PBEsol gives trigonal silver palladium gold germanide (AgPd2AuGe2) (P3m1) (fixed AgPd2AuSn2 cell) a mean density of states in a window of roughly ±0.2 eV centred on E_F of 0.478 states/eV per atom. LDA+SOC gives Ge3SSeTe (P3m1) (remark: doubtful: the gap is so narrow that the bands may be inverted) a m_e* of 0.09 m_0. GW (G₀W₀@PBE) predicts that hexagonal MoSSe (P-6m2) (+4.5% [11-20]/[1-100] shear strain) has a computed energy gap of 1.11 eV. When MoSSe (P3m1) is measured, the band gap is 1.96 eV (film, 1 layer, 13 K, scanning tunnelling spectroscopy). PET-OMAD-S (machine-learned potential) gives trigonal aluminum vanadium carbide (AlVC2) (P3m1) an enthalpy of formation of 0.15 eV per atom. PBEsol predicts that orthorhombic PtSn4 intermetallic (Ccce) (-2% equibiaxial strain in (001)) has a unit-cell edge length a of 6.297 Å, a lattice constant b of 11.14 Å, a c-axis lattice parameter of 6.504 Å, a density ρ of 9.757 g/cm3, a mean nearest-neighbor separation of 2.777 Å and a d_min(Sn–first shell) of 2.777 Å. When PtSn4 (orthorhombic PtSn4, Ccce) is measured, a = 6.418, b = 11.366, c = 6.384 Å (Ccce setting, diffraction refinement, on the paper's own axes). PBEsol gives hexagonal iron rhodium germanide (FeRhGe) (P-62m) a mean density of states in a window of roughly ±0.2 eV centred on E_F of 0.710 states/eV per atom, a spin polarization around the Fermi energy of -61.32 % and a largest atomic spin magnetic moment of 2.662 μ_B. PBE+D3(BJ) gives monoclinic scandium tantalum bismuth chloride (ScTaBi2Cl2) (P2/m) a mean density of states in a window of roughly ±0.2 eV centred on E_F of 0.507 states/eV per atom. MACE-MPA-0 (machine-learned potential) gives hexagonal Lu2SSe2 (P-6m2) an elastic modulus C44 of 11.36 GPa, a Poisson's ratio (Voigt–Reuss–Hill average) of 0.347, a v_L (polycrystal) of 3.738 km s⁻¹, a polycrystalline transverse sound velocity of 1.808 km s⁻¹ and a Debye temperature derived from elastic moduli of 198.1 K. PBE predicts that hexagonal PdNi intermetallic (P-6m2) (-1.5% equibiaxial strain in (10-10)) has an average volume per atom of 13.2 Å³ per atom. PW91 predicts that tetragonal ordered In0.25Ga0.5Al0.25As (P-4m2) (-1.2% axial strain in the [100] direction) has a strain energy E_s of 1.121 meV per atom and a uniaxial stress (tension positive) of -1.159 GPa. HSE06 gives tetragonal lead zirconium tin oxide (Pb2ZrSnO6) (I4mm) (remark: doubtful: it includes the strain energy of another functional's geometry) a ΔE vs. Pmm2 order of -12.21 meV per atom. PBE gives Bi2MoN2O2 (P-6m2) (at 2.5 GPa) an average volume per atom of 14.8 Å³ per atom.